Simulation summary

## BiSb2Te4 (R-3m)
rVV10 results
remark: doubtful
electronic density of states near the Fermi level (within about 0.2 eV): 0.539 states/eV per atom

## Cu8SiGe (P4/m)
PET-OMAD-S (machine-learned potential) results
E_form: -0.06 eV/atom

## YPdNiIn, (110)-oriented film, roughly 9 Å in thickness, outermost In sites occupied by Pb
HSE06 results
work function: 3.29 eV

## HgMgTe2 (R3m), (11-20) surface, 4.6 Å film
r²SCAN results
electron affinity χ: 3.42 eV

## PH4I (P4/nmm), Sb substitutional on P, on 1 of 8 sublattice sites
SevenNet-0+D3(BJ) (machine-learned potential) results
substitution energy E_sub: 2.66 eV

## RbAuSeS2(100) surface (C2/c), 9.1 Å slab
rev-vdW-DF2 results
remark: doubtful: it includes the strain energy of another functional's geometry
E_surf: 0.25 J/m^2

## GdSi, (010) film, about 8 Å thick, with Ti for the outermost Gd
HSE06 results
magnetic moment per atom: 2.01 μ_B/atom

## Sr2MgH6 (P-3m1)
GGA-PBEsol results
remark: doubtful: two programs disagree under PBEsol
photon energy at which the absorption coefficient reaches 10 μm⁻¹: 3.458 eV

## Lu5Ir2(001) surface (C2/c), 7.0 Å slab
r²SCAN results
E_surf: 1.39 J/m^2

## Ga5Al3AsSb7 (Pmm2), neutral Ga on the Al site (site 3 of 3), 32-atom cell, chemical potentials of the pure elements
LDA results
remark: doubtful: it includes the strain energy of another functional's geometry
formation energy E_f: 0.23 eV

## V6SiC3 (P21/m), In substituting for Si, 1 in 4
GGA-PBEsol results
electronic density of states near the Fermi level (within about 0.4 eV): 0.670 states/eV per atom

## CoNi (P-6m2)
GGA-PBEsol results
lattice constant a: 2.448 Å
c: 3.992 Å
ρ_calc: 9.427 g/cm3
⟨dNN⟩: 2.446 Å
mean nearest-neighbour (NN) distance of nickel for a coordination number of 12: 2.447 Å

## Gd2Ti2O7 (Fd-3m), La substituting for Gd, 1 in 8
SevenNet-0 (machine-learned potential) results
substitution energy E_sub: -0.09 eV

## In2Ga6P7As (Cm), neutral missing Ga atom (site 2 of 4), 32-atom cell, chemical potentials of the pure elements
vdW-DF3-opt1 results
remark: doubtful: it includes the strain energy of another functional's geometry
formation energy E_f: 3.51 eV

## Sc4LiAg3Se8 (I-4)
PET-OMat-S (machine-learned potential) results
bulk modulus B0: 56 GPa

## Mn2Sn3O8(110) surface (C2/m), 10.5 Å slab
HSE12s results
remark: doubtful: this k-mesh is coarse for a metal
electron affinity χ: 4.69 eV

## Ba3SbO6 (R-3), Si substitutional on Sb, on 1 of 4 sublattice sites
r2SCAN-L results
electronic density of states near the Fermi level (within about 0.4 eV): 0.766 states/eV per atom

## CdGa2HfO6 (P-3m1)
MACE-MPA-0 (machine-learned potential) results
mean atomic volume: 12.1 Å3/atom

## RbLaS2 (R-3m), neutral Rb vacancy, 28-atom cell
GGA-PBEsol results
remark: doubtful
net spin magnetisation per cell: 0.483 μ_B
maximum site-projected spin moment: 0.028 μ_B

## Sc3CAs (Cmcm), (100) surface, 7.1 Å film
r2SCAN+SOC results
remark: doubtful: it includes the strain energy of another functional's geometry
E_surf: 1.68 J/m^2

## Cd3S2Se (P63mc)
GGA-PBEsol results
mean atomic volume: 25.7 Å3/atom

## Zr5C2N3 (I4/mmm), neutral missing N atom (site 2 of 2), 50-atom cell, chemical potentials of the pure elements
PET-OMat-S (machine-learned potential) results
formation energy E_f: 3.31 eV

## Ni2Zr2Ge3 (Cmcm), (010) surface, 8.5 Å film
HISS results
theoretical energy band gap: 0.00 eV

## Nb2Sn3S7Se3 (Cm), atomically thin sheet, 1L nanosheet
HSE06+D3(BJ) results
theoretical energy band gap: 0.43 eV

## PdIn6 (P4/mmm), neutral In on the Pd site, 28-atom supercell
r²SCAN results
mean radial displacement of the defect's first coordination shell (positive outward): 0.182 Å
largest host-atom relaxation distance: 0.187 Å

## Pt4Ni5, (100)-oriented film, ~8 Å thick ({110} of the parent cubic lattice), outermost Ni replaced by Cu
r²SCAN results
magnetic moment per atom: 0.39 μ_B/atom

## Co6GaAl5 (Cmmm)
HSEsol results
remark: doubtful: the average over energy may be far from the value at the Fermi level itself, and can even change the other way
electronic density of states near the Fermi level (within about 0.4 eV): 0.271 states/eV per atom

## CoGa2Al6 (P-62m)
GGA-PBEsol results
bulk modulus B0: 89 GPa

## Sc5MnCu4(110) surface (P4/mmm), 4.5 Å slab
r²SCAN results
E_surf: 1.26 J/m^2

## Cs2TaBrI5 (I4mm)
OFR2 results
electronic density of states near the Fermi level (within about 0.4 eV): 0.779 states/eV per atom

## SiC (P3m1), Ge substitutional on C (site 1 of 5), on 1 of 35 sublattice sites
HSE06 results
theoretical largest eigenvalue gap in the neighborhood of the Fermi level: 2.240 eV
theoretical energy of the lowest unoccupied state relative to the highest occupied state: 2.240 eV
measured: undoped SiC (8-layer polytype, P63mc): band gap = 2.8 eV (optical)

## NpRh3 (R-3m)
GGA-PBEsol results
magnetic moment per atom: 0.35 μ_B/atom